Simulation summary

hcp Zn by CHGNet 0.3.0 (machine-learned potential) -> G_VRH 12.65 GPa, isotropic Young's modulus in the Voigt–Reuss–Hill (VRH) scheme 35.54 GPa, c11 88.22 GPa, c12 67.08 GPa, c13 47.69 GPa, c33 70.55 GPa; vs experimental value: shear modulus 38 GPa (polycrystal, cast block, average over directions, torsion), Young's modulus 104.5 GPa (298 K, commercially pure), C11 161 GPa (hexagonal, single crystal, 298 K, adiabatic), C12 36.4 GPa (single crystal, 300 K), C13 50.8 GPa (hexagonal, single crystal), C33 61.1 GPa (hexagonal, single crystal, 298 K)
WSiO4 (Pnc2, no. 30) by PET-MAD-S 1.6 (machine-learned potential) -> softest optical mode frequency at q = 0 (negative if unstable) -173.9 cm^-1
NaNbO3 (R3m, no. 160) by DFT (PBEsol) (remark: without LO-TO splitting) -> highest optical phonon frequency at Γ 617 cm^-1
aktashite (Cu6Hg3As4S12), uniaxial strain ε = +1.5% along [0001] by GLLB-SC -> calculated E_gap 1.17 eV
bcc Fe (Im-3m) by r2SCAN meta-GGA -> DOS near E_F (about ±0.2 eV) 0.735 states/eV per atom, mean Fermi speed 4.555 10⁵ m/s, spin polarisation of the electronic states near the Fermi level -66.24 %, maximum local spin moment 2.814 Bohr magnetons; vs experimental value: ordered moment 2.2 μB (for Fe, neutron scattering)
PtNi3Al4 (R3, no. 146), at 3 GPa by DFT (PBEsol) -> ΔV/V_0 -1.648 %
layered LiNiO2 (R-3m) by DFT (PBE) -> average volume per atom 8.6 Å³/atom
rock-salt YS by DFT (PBE) -> lattice constant a 5.521 Å, crystallographic density D_x 4.775 g/cc, average nearest-neighbour interatomic distance 2.760 Å; vs experimental value: a = 5.466 Å, density 4.83 g/cm³
β-Ge3N4 (P63/m, no. 176) by DFT (PBEsol) -> conduction-band effective mass 0.25 m_0
SiMoN2Cl4 (Amm2, no. 38) by rev-vdW-DF2 -> hole effective mass (harmonic mean over directions) 1.277 m_0
InBNP (P3m1, no. 156) by PET-OMAD-S+D3(BJ) (machine-learned potential) (remark: without LO-TO splitting) -> highest optical phonon frequency at Γ 808 cm^-1
LiCuO (I4/mmm, no. 139), +3.38% shear deformation between [110] and [001] by GLLB-SC -> conduction-band effective mass 0.77 m_0
MoCr3O8 (Cmmm, no. 65), at 3 GPa by SevenNet-0 (machine-learned potential) -> average volume per atom 10.5 Å³/atom
Nb2O5 (Cmmm), +1.6% uniaxial strain along [100] by HSE06@PBE -> calculated E_g^dir 4.014 eV; vs experimental value: unstrained Nb2O5 (orthorhombic, Pbam): band gap 3.5 eV
tetragonal CaTiO3 perovskite, uniaxial strain ε = +2.25% along [100] by DFT (PBE) -> calculated E_g^dir 2.255 eV; vs experimental value: unstrained CaTiO3 (orthorhombic perovskite, Pnma): smallest direct gap 3.5 eV (Gamma-Gamma, approximate)
InTe (Fm-3m), at 1 GPa by PBE+D3 -> average volume per atom 29.9 Å³/atom; vs experimental value: InTe (Fm-3m) at ambient pressure: volume 29.22 Å³/atom (diffraction)
Na2Pd3Ni3Ge4 (P6/mmm, no. 191), uniaxial strain ε = -0.5% along [0001] by DFT (PBE) -> lattice constant a 5.573 Å, cell parameter along the c axis 7.482 Å, crystallographic density D_x 6.864 g/cc, average nearest-neighbour interatomic distance 2.565 Å, shortest Ge–neighbor distance in the first coordination shell 2.384 Å, maximum first-shell Ge–neighbour separation r_max 2.552 Å
Sc6Se2Te7 (C2/m, no. 12) by PET-OMat-S+D3(BJ) (machine-learned potential) -> heat of formation -1.29 eV per atom
RbAgAu6S4 (Cm) by DFT (PBE) -> hole effective mass (harmonic mean over directions) 1.839 m_0
Cu2Sb-type Mn2Sb, uniaxial strain ε = -1.5% along [001] by DFT (PBEsol) -> magnetic moment 0.00 Bohr magnetons per atom; vs experimental value: unstrained Mn2Sb (Cu2Sb (C38) type, P4/nmm): saturation moment per atom 0.624 μB (extrapolated to 0 K, magnetization)
MnPt (P4/mmm, no. 123), +2% isotropic strain within the (001) plane by RPBE -> magnetic moment 0.00 Bohr magnetons per atom
HfMoO5 (Pm, no. 6), uniaxial strain ε = -3% along [100] by HSE06@PBE -> calculated E_g^dir 2.157 eV
GaAlN2 (P3m1, no. 156), +4.5% shear deformation between [0001] and [1-100] by PBE+D3 -> calculated E_g^dir 2.506 eV
Ti2NbCo8Cu (Pmm2, no. 25), -1% isotropic strain within the (001) plane by r2SCAN meta-GGA -> lattice constant a 4.581 Å, lattice constant b 4.586 Å, cell parameter along the c axis 6.634 Å, crystallographic density D_x 8.624 g/cc, average nearest-neighbour interatomic distance 2.404 Å, shortest Co–neighbor distance in the first coordination shell 2.261 Å
L12 NiAu3 (Pm-3m, no. 221) by SevenNet-l3i5 (machine-learned potential) -> average volume per atom 16.4 Å³/atom
K2TaNbO6 (Pm, no. 6), -2.25% isotropic strain within the (001) plane by HSE06@PBE -> calculated E_gap 3.65 eV; vs experimental value: unstrained KTa0.5Nb0.5O3 (alloy): band gap 3.6 eV
MgSiAs2 (I-42d, no. 122), in the MgSiP2 lattice by DFT (PBEsol) (remark: doubtful) -> one-third of the trace of the high-frequency dielectric tensor 9.880, static refractive index n(0) averaged over directions 3.143
anatase-type ZrO2 by DFT (PBEsol) -> average volume per atom 14.3 Å³/atom; vs experimental value: ZrO2 (P21/c): volume 11.74 Å³/atom (diffraction)
TiNbN2 (P-6m2, no. 187) by optB88-vdW -> average volume per atom 10.2 Å³/atom
LaRu2Cd2B (P4/mmm), +4.5% biaxial strain in the (001) plane by DFT (PBEsol) -> lattice constant a 4.446 Å, cell parameter along the c axis 5.715 Å, crystallographic density D_x 8.477 g/cc, average nearest-neighbour interatomic distance 2.476 Å, shortest B–neighbor distance in the first coordination shell 2.223 Å, maximum first-shell B–neighbour separation r_max 2.223 Å
Li2TaNbO6 (R-3) by HSE06@PBE -> calculated E_gap 4.82 eV
Bi3Se4, nanosheet by DFT (PBE) -> work function Φ 4.52 eV